| Compound | Symmetry | System | Theory | Remark | Result | measured |
|---|---|---|---|---|---|---|
| GaCr₃Zn₂Se₈ | R-3m | Va_{Zn}⁰ center, cell size N_atoms = 28 | r2SCAN meta-GGA | not the ground state; doubtful: the moment doesn't fit the electron count, so bands are partly filled on this k-mesh | M_tot per cell 16.43 μ_B; largest local spin magnetic moment μ_spin 3.013 μ_B | - |
| Sn₆CuAu₅ | P-31m | (10-10)-oriented surface, 6.4 Å thin film | optPBE-vdW | - | work function φ 4.6 eV | - |
| PtVTi₂ | Ama2 | - | DFT (PBEsol) | - | longitudinal wave velocity of the polycrystalline aggregate 5.746 km/s; S-wave velocity of the polycrystalline material 3.111 km/s; Debye temperature from elastic constants 421.7 K | - |
| MgZn2SnSe4 | I-42m | - | HSE06 hybrid DFT | - | calculated energy band gap 1.4 eV | - |
| In5AlN5As | P1 | Ga substituting for In (site 3 of 5), 1 in 10 | r2SCAN meta-GGA | - | D(E) averaged from about 0.4 eV below to about 0.4 eV above E_F 0.063 states/eV per atom | - |
| SnLaO | P4/nmm | (100)-oriented surface, 4.0 Å thin film | HSEsol | doubtful | work function φ 3.4 eV | - |
| RuRb₂I₆ | Fm-3m | (111)-oriented surface, 6.4 Å thin film | DFT (PBEsol) | - | magnetic moment per atom 0.2 Bohr magnetons per atom | - |
| CdZn3O4 | I-42m | - | DFT (PBEsol) | - | bulk modulus 134 GPa | - |
| CoAuSn4 | R-3m | - | HSE06 hybrid DFT | - | D(E) averaged from about 0.2 eV below to about 0.2 eV above E_F 0.345 states/eV per atom | - |
| Si11C | P-4m2 | neutral Cu interstitial, 48-atom cell, Si-rich | HSE06 hybrid DFT | doubtful: it includes the strain energy of another functional's geometry | ΔE_f 1.7 eV | - |
| AlPt₂ | Pnma | - | mBEEF | doubtful: it includes the strain energy of another functional's geometry | heat of formation -1.0 eV atom⁻¹ | AlPt2 (Pmma): formation enthalpy -264 kJ/mol (quoted from the de Boer 1988 and Pretorius 1991 compilations) |
| CoNb3S6 | P6322 | Zr substituting for Nb (site 1 of 2), 1 in 12 | BEEF-vdW | doubtful: a missing or small moment may come from starting with too little spin, or none | D(E) averaged from about 0.4 eV below to about 0.4 eV above E_F 0.501 states/eV per atom | - |
| SnFe₂Sr₃O₉ | P-3 | Va_{Fe}⁰ center, relative to the pure elements, supercell of 45 atoms | r2SCAN+rVV10 | doubtful: it includes the strain energy of another functional's geometry | ΔE_f 7.4 eV | - |
| Ta5Mo | C2/m | (100) surface, 14.7 Å film | r2SCAN meta-GGA | - | D(E) averaged from about 0.2 eV below to about 0.2 eV above E_F 0.821 states/eV per atom | - |
| Mg₉Si₅ | P6₃/m | Ni_{Mg} center (11-fold site), 1-in-18 replacement | r2SCAN meta-GGA | - | lattice parameter a 7.148 Å; c-axis length 12.02 Å; average distance from the dopant site to its 11 nearest neighbors 2.989 Å; volume change per atom -0.833 % | - |
| Ag₄Sc | I4/m | (110)-oriented surface, 13.8 Å thin film | HSE06 hybrid DFT | - | D(E) averaged from about 0.2 eV below to about 0.2 eV above E_F 0.441 states/eV per atom | - |
| Ge₂Sb₄Se₃Te₅ | Cm | Bi_{Te} center (site 5 of 5), 1-in-15 replacement | PET-OMat-S (machine-learned potential) | doubtful: it includes the strain energy of another functional's geometry | substitutional energy 0.6 eV | - |
| Al₂SiS | I-42d | Se_{S} center, 25% Se doping | DFT-LDA | - | calculated maximum gap around the Fermi energy 0.958 eV; calculated energy gap between occupied and unoccupied states 0.958 eV | - |
| SnLa₄SbSe₂ | P2/m | Va_{Sn}⁰ center, cell size N_atoms = 32 | HSEsol | - | D(E) averaged from about 0.4 eV below to about 0.4 eV above E_F 0.355 states/eV per atom | - |
| Ni₅Si | P-62m | (10-10)-oriented surface, 3.7 Å thin film | HSE06 hybrid DFT | - | D(E) averaged from about 0.2 eV below to about 0.2 eV above E_F 0.164 states/eV per atom; spin polarisation of the electronic states near the Fermi level -3.54 %; largest local spin magnetic moment μ_spin 0.942 μ_B | - |
| Al₂SiSe | I-42d | As_{Si} center, 1-in-8 replacement | HSE06 hybrid DFT | - | calculated maximum gap around the Fermi energy 1.692 eV; calculated energy gap between occupied and unoccupied states 0.000 eV | - |
| Zn₂Mg₂CsAs₃ | P-4m2 | Csᵢ⁰ center, cell size N_atoms = 32 | r2SCAN+D3(BJ) | - | calculated maximum gap around the Fermi energy 0.821 eV; calculated energy gap between occupied and unoccupied states 0.000 eV | - |
| InAgSe₂ | R-3m | As_{In} center, 1-in-7 replacement | SevenNet-l3i5 (machine-learned potential) | - | substitutional energy 1.1 eV | - |
| Bi₂S₂Se | Immm | (010)-oriented surface, 8.3 Å thin film | DFT (PBEsol) | - | E_vac − E_VBM 5.3 eV | - |